1. InPS4 [I-4]: r2SCAN+rVV10 computed band gap 2.81 eV; vs observed: band gap 3.44 eV
2. La3Lu4YO12 [Pm, no. 6]: DD-r2SCANH with spin-orbit coupling computed band gap 7.28 eV
3. NaBaAgS2 [I-4m2, no. 119]: HSE06 computed band gap 2.39 eV
4. NaGa4 [I4/mmm, no. 139]: HSE06 computed band gap 0.00 eV
5. BaCdAs [C2/m, no. 12]: r2SCAN computed band gap 0.52 eV
6. SrCaMnP2 [Cc]: r2SCAN computed band gap 1.09 eV
7. HgAu2S2 [C2/m, no. 12]: r2SCAN+rVV10 computed band gap 1.49 eV
8. Nd2TeS2 [P-3m1, no. 164]: HSE06 (remark: 4f levels left out) computed band gap 2.32 eV
9. K4HgAs2 [R-3m, no. 166]: DD-RSH-CAM with spin-orbit coupling computed band gap 2.02 eV
10. SrBe4O5 [C2, no. 5]: r2SCANh computed band gap 5.79 eV
11. Li3LuO3 [Pm-3m, no. 221]: HSE06 computed band gap 3.10 eV
12. Cs2AgLaCl6 [Fm-3m, no. 225]: HSE06 computed band gap 5.19 eV